Q: What does PET-MAD-S 1.6 (machine-learned potential) give for Sr₄Ca₃Au₂ (C2/m)?
A: The mean atomic volume is 40.1 Å3/atom.

Q: What does DFT-HSE06 give for substitutional F on the O site (6-fold site) in tetragonal SrTiO₃ (site fraction 1/24)?
A: The theoretical largest eigenvalue gap in the neighborhood of the Fermi level is 3.193 eV and the theoretical gap between the highest occupied and lowest unoccupied levels is 0.000 eV.
Measurements on undoped SrTiO3 (perovskite, I4/mcm) find a band gap of 3.22 eV (single crystal, 8 K, photoluminescence).

Task: estimate the r²SCAN+SOC result for TaSi₂C₃(110) (Cmc2₁) (14.7 Å slab).
Answer: E_vac − E_F 3.50 eV

Task: estimate the MS-B86bl result for Hf substituting for Bi in BiRhF6 (R-3) (1 in 4) (remark: doubtful: it includes the strain energy of another functional's geometry).
Answer: ΔE_sub -5.84 eV

Q: What does r²SCAN+rVV10 give for VCu₂(101̄0) (P6/mmm) (17.9 Å slab)?
A: The E_vac − E_F is 5.19 eV.

Task: estimate the optB88-vdW result for Sc₅RhAg₄(101) (P4/mmm) (13.0 Å slab).
Answer: E_vac − E_F 3.59 eV

Task: estimate the DFT-PBEsol result for Ba₃SrZr₂S₄Te₄ (Amm2).
Answer: theoretical band gap 0.00 eV

Task: estimate the r²SCAN+SOC result for TiPdZnAl(110) (F4̄3m) (4.4 Å slab).
Answer: mean density of states in a window of roughly ±0.2 eV centred on E_F 0.999 states/eV per atom

Q: What does DFT-r2SCAN give for substitutional Si on the Al site (next to 6 Al and 4 Ni) in CaNi₅Al₇ (C2) (site fraction 1/14)?
A: The ΔE_sub is -0.08 eV.

Task: estimate the r²SCAN+D3(BJ) result for HfRh₄Zn₂Si (P4/mmm).
Answer: mean density of states in a window of roughly ±0.4 eV centred on E_F 0.227 states/eV per atom

Q: What does DFT-HSE06 give for the neutral Al vacancy (6-fold site) in Sr₅Al₅Sn (P6̄m2) (44-atom cell, chemical potentials of the pure elements) (remark: doubtful: it includes the strain energy of another functional's geometry)?
A: The energy of formation is 1.57 eV.

Q: What does DFT-r2SCAN give for substitutional Pd on the Ni site in Ni₃C (P6₃22) (site fraction 1/18)?
A: The unit-cell parameter a is 4.567 angstrom, the c is 4.317 angstrom, the average distance from the dopant site to its 2 nearest neighbors is 2.043 angstrom and the per-atom volume change ΔV/V_0 is 2.170 %.

Q: What does DFT-HSE06 give for a film with its surfaces parallel to the (001) planes of BaSnBi₂ (approximately 9 Å thick, indexed in the unit cell of the ordered structure)?
A: The theoretical band gap is 0.00 eV.

Task: estimate the vdW-DF2 result for the (10-10) surface of Mn3Rh2Pt (P-3m1) (11.1 Å film).
Answer: mean density of states in a window of roughly ±0.2 eV centred on E_F 0.864 states/eV per atom, DOS spin polarization near E_F 39.83 % and maximum local spin moment 4.188 μ_B

Q: What does MS-B86bl give for CoPtCu₂(100) (I4/mmm) (3.6 Å slab)?
A: The mean density of states in a window of roughly ±0.2 eV centred on E_F is 0.697 states/eV per atom, the DOS spin polarization near E_F is -51.74 % and the maximum local spin moment is 2.133 μ_B.

Q: What does DFT-r2SCAN give for substitutional Ga on the Ge site in Ba₂IrPtGe (P4/nmm) (25% Ga substitution)?
A: The mean density of states in a window of roughly ±0.4 eV centred on E_F is 0.347 states/eV per atom.

Task: estimate the DFT-r2SCAN result for a neutral Rh vacancy (next to 2 Al and 10 Rh) in Rh7Al (Fm-3m) (32-atom cell).
Answer: mean density of states in a window of roughly ±0.4 eV centred on E_F 0.981 states/eV per atom

Task: estimate the rMS-RPBEl result for a neutral Fe antisite on the Cr site (site 2 of 2) in MgFeCr₄O₈ (Imm2) (simulation box of 28 atoms).
Answer: mean density of states in a window of roughly ±0.4 eV centred on E_F 0.157 states/eV per atom, DOS spin polarization near E_F -35.31 %, total spin moment per cell 6.936 μ_B and maximum local spin moment 3.786 μ_B

Q: What does r²SCAN+rVV10 give for substitutional S on the Te site (next to 6 Bi) in SnGeBi₂Te₅ (R3m) (site fraction 1/20)?
A: The unit-cell parameter a is 4.303 angstrom, the c is 54.79 angstrom, the average distance from the dopant site to its 6 nearest neighbors is 3.101 angstrom and the per-atom volume change ΔV/V_0 is -1.409 %.

Q: What does DFT-PBEsol give for a neutral Al antisite on the Ga site in Zr₆GaAl (P6̄m2) (48-atom cell, chemical potentials of the pure elements)?
A: The energy of formation is 0.17 eV.

Q: What does r²SCAN+rVV10 give for Zr₃ZnN (Cmcm)?
A: The mean density of states in a window of roughly ±0.2 eV centred on E_F is 0.649 states/eV per atom.

Task: estimate the DFT-PBEsol result for a neutral Ca antisite on the Ag site (site 1 of 3) in SrCa₂Ag₉ (C2/m) (simulation box of 36 atoms).
Answer: mean density of states in a window of roughly ±0.4 eV centred on E_F 0.450 states/eV per atom

Task: estimate the MACE-MPA-0 (machine-learned potential) result for substitutional Sc on the Ta site in TaRuNiCu (Pmmm) (site fraction 1/8).
Answer: ΔE_sub -0.49 eV

Q: What does HSE06+D3(BJ) give for substitutional Cl on the Se site (site 2 of 3) in InGa₃TeSe₃ (P3m1) (site fraction 1/12)?
A: The theoretical gap between the highest occupied and lowest unoccupied levels is 0.000 eV.

Task: estimate the MACE-MPA-0 (machine-learned potential) result for a neutral Sb antisite on the As site (site 3 of 4) in GaAl₅As₄Sb₂ (P3m1) (48-atom cell, chemical potentials of the pure elements).
Answer: energy of formation 0.70 eV

Q: What does rMS-RPBEl give for purple plague (AuAl2) (Fm-3m)?
A: The mean density of states in a window of roughly ±0.4 eV centred on E_F is 0.296 states/eV per atom.

Task: estimate the r²SCAN+D3(BJ) result for MoReSe₄ (Pmmn).
Answer: mean atomic volume 20.3 Å3/atom

Q: What does DFT-r2SCAN give for a sheet of WMoS3Se (remark: doubtful)?
A: The ionisation energy is 6.08 eV.

Task: estimate the PET-OMat-S (machine-learned potential) result for MnCo(101̄0) (P3̄m1) (8.5 Å slab).
Answer: surface energy per unit area 2.51 J m-2

Task: estimate the DFT (LDA) result for IrPdGe₂ (Pmn2₁) (remark: doubtful: it includes the strain energy of another functional's geometry).
Answer: formation energy -0.45 eV/atom

Q: What does DFT-HSE06 give for the neutral H interstitial in Y₁₀Ga₃Sb₃ (P6̄2m) (simulation box of 32 atoms)?
A: The mean density of states in a window of roughly ±0.4 eV centred on E_F is 0.431 states/eV per atom.

Q: What does DFT-r2SCAN give for Au₅Zn₂Ga₂ (C2/m) (remark: doubtful: it includes the strain energy of another functional's geometry)?
A: The formation energy is -0.15 eV/atom.